## Ta$_{3}$O$_{8}$ (Pmma, no. 51)
HSE06 results
atomic volume: 13.4 Å³ per atom
experimental value: volume 13.02 Å³/atom (diffraction)

## Y$_{2}$SiO$_{5}$ (yttrium orthosilicate) (Pnma, no. 62)
PBEsol results
atomic volume: 14.8 Å³ per atom
experimental value: Y2SiO5 (C2/c): volume 13.32 Å³/atom (diffraction)

## B1 cadmium selenide
PET-MAD-S 1.6 (machine-learned potential) results
atomic volume: 22.9 Å³ per atom
experimental value: CdSe (P63mc): volume 28.05 Å³/atom (diffraction)

## Ta2InSe2S2 (Cc), Cc order with 71% unlike pairs
PBEsol results
atomic volume: 22.8 Å³ per atom

## ordered IrSnSe$_{0.5}$S$_{0.5}$ (Pc, no. 7), +2.4% isotropic strain within the (010) plane
HSE06 results
atomic volume: 20.0 Å³ per atom

## ScGeIO$_{6}$ (P312, no. 149)
r2SCAN results
remark: doubtful: the cell's symmetry or starting geometry may have kept it from a lower structure
atomic volume: 13.0 Å³ per atom

## Au$_{3}$InBi (P3m1, no. 156)
PBEsol results
atomic volume: 22.4 Å³ per atom

## La$_{4}$SiSbSe$_{2}$ (Imma, no. 74)
r2SCAN results
atomic volume: 30.7 Å³ per atom

## AgCu (P4/mmm, no. 123), +2% axial strain in the [100] direction
PBEsol results
atomic volume: 14.1 Å³ per atom

## YPo (P63/mmc)
HSE06 results
atomic volume: 31.5 Å³ per atom
experimental value: YPo (Fm-3m): volume 30.53 Å³/atom (diffraction)

## Ba2CoZnN (P4/mmm)
rev-vdW-DF2 results
atomic volume: 23.3 Å³ per atom

## TiC (titanium carbide) (P6$_{3}$/mmc, no. 194)
GFN1-xTB (tight binding) results
atomic volume: 10.4 Å³ per atom
experimental value: TiC (Fm-3m): volume 10.13 Å³/atom (diffraction)

## Ti$_{5}$IrGa$_{2}$ (I4/mmm, no. 139)
r2SCAN results
atomic volume: 15.5 Å³ per atom

## C$_{4}$H$_{8}$N$_{2}$OS (P2$_{1}$/c, no. 14), under an applied pressure of 2 GPa
HSE06+D3(BJ) results
atomic volume: 8.5 Å³ per atom
experimental value: C4H8N2OS (P21/c) at ambient pressure: volume 10.29 Å³/atom (298 K, diffraction)

## Ag$_{2}$MnSeO$_{6}$ (R3, no. 146), parallel spins
BLYP results
atomic volume: 13.2 Å³ per atom

## W$_{2}$Ru$_{3}$IrCo$_{2}$ (Pmm2, no. 25)
PBEsol results
atomic volume: 13.1 Å³ per atom

## ordered TiSi$_{0.5}$Ge$_{0.5}$ (C2/m, no. 12), +1% isotropic strain within the (100) plane
r2SCAN results
atomic volume: 15.4 Å³ per atom

## Hf$_{4}$AlC$_{2}$As (P$\bar{6}$m2, no. 187)
r2SCAN results
atomic volume: 16.1 Å³ per atom

## CuGaCl4 (I-4)
r2SCAN results
atomic volume: 25.0 Å³ per atom
experimental value: CuGaCl4 (P-42c): volume 24.90 Å³/atom (288 K, diffraction)

## CaCu$_{4}$In (F$\bar{4}$3m, no. 216), under an applied pressure of 2 GPa
r2SCAN results
atomic volume: 15.2 Å³ per atom

## Na$_{2}$CrO$_{4}$ (sodium chromate) (R$\bar{3}$, no. 148), -0.5% isotropic strain within the (0001) plane
LDA results
atomic volume: 13.9 Å³ per atom
experimental value: unstrained Na2CrO4 (Cmcm): volume 13.84 Å³/atom (diffraction)

## TiW$_{2}$Mo$_{4}$Al (R3m, no. 160), +1% axial strain in the [0001] direction
PET-OMat-S (machine-learned potential) results
atomic volume: 15.8 Å³ per atom

## Nb$_{5}$CN$_{4}$ (R$\bar{3}$m, no. 166), under an applied pressure of 6 GPa
PBEsol results
atomic volume: 10.4 Å³ per atom

## Ga$_{4}$N$_{2}$AsSb (P3m1, no. 156)
LDA results
atomic volume: 16.8 Å³ per atom